Simulation summary

Calculations on Li₂ZnGeS₄ (space group I-42m) with AFQMC on cohesion (against r²SCAN) yield an AFQMC correction to the cohesive energy of 0.09 eV per atom.

With r²SCAN+DMFT at 600 K with a fixed double counting, we obtain for PrFe₂B₂ (space group I4/mmm) (remark: 4f levels left out) a smaller of the magnetic-ion shares of the valence and conduction band edge states in DMFT, taken as 0 when no gap exists or a wide band sets it of 0.00 %.

With r²SCAN, we obtain for BaB₂S₄ (space group Cc) a bulk modulus K of 32 GPa.

Calculations on the Cu₂ZnGeTeS₃ (001) surface (space group Cm) with r²SCAN (remark: may be polar) yield a specific surface energy of 0.86 J/m^2.

With r²SCAN, we obtain for Fe2MnSi (space group Fm-3m) a D_calc of 7.49 g/cc, an energy above the convex hull of competing phases of 84 meV atom⁻¹, an atomization energy per atom of 4.49 eV per atom and a total density of states (TDOS) at EF of 0.58 per eV per atom.

Calculations on the Fe₅Co₄Ge (201) surface (space group C2/m) with r²SCAN yield a work function Φ of 4.28 eV.

With r²SCAN, we obtain for the Sr₂(CN₂)F₂ (01-11) surface (space group P-3m1) a specific surface energy of 0.41 J/m^2.

Experiment gives Cu2ZnGeS4 (I-4) a band gap of 2.25 eV (single crystal, spectroscopic ellipsometry at room temperature). With HSE06, we obtain for kesterite-type Cu₂ZnGeS₄ a calculated Eg of 1.95 eV.